Calculated properties

PET-OMAD-S (machine-learned potential) run on tetragonal VWSi4 (space group P4/mmm) finished: volume = 13 Å³ per atom
PET-OMAD-S (machine-learned potential) run on HfZr2NbN4 (space group P-6m2) finished: lowest optical phonon at the zone centre (negative if imaginary) = 99.19 cm⁻¹
PET-OMAD-S (machine-learned potential) run on Pd (space group Fm-3m), at 2 GPa finished: bulk modulus = 215 GPa [experiment: Pd (fcc, Fm-3m) at ambient pressure: bulk modulus = 181 GPa (298 K)]
PBE0@PBE run on rhombohedral sodium azide (NaN3) (space group R-3m), at 7.5 GPa finished: theoretical band gap = 5.7 eV
Tersoff (force field) run on zinc-blende GaAs (space group F-43m), -1.2% uniaxial strain along [110] finished: energy relative to the unstrained cell = 1.038 meV/atom, uniaxial stress, positive in tension = -1.232 GPa
PBE run on aluminum antimonide (AlSb), [110] axis strained uniaxially by -1.5% finished: volume = 30 Å³ per atom [experiment: unstrained AlSb (F-43m): volume = 28.86 Å³/atom (diffraction)]
PBEsol+D3 run on Na3As-type lithium phosphide, +2% (0001) biaxial strain, out-of-plane dimension fixed finished: energy relative to the unstrained cell = 4.433 meV/atom, mean in-plane stress, positive in tension = 2.430 GPa
SCAN run on rock-salt cesium fluoride finished: volume = 27 Å³ per atom [experiment: volume = 27.11 Å³/atom (diffraction)]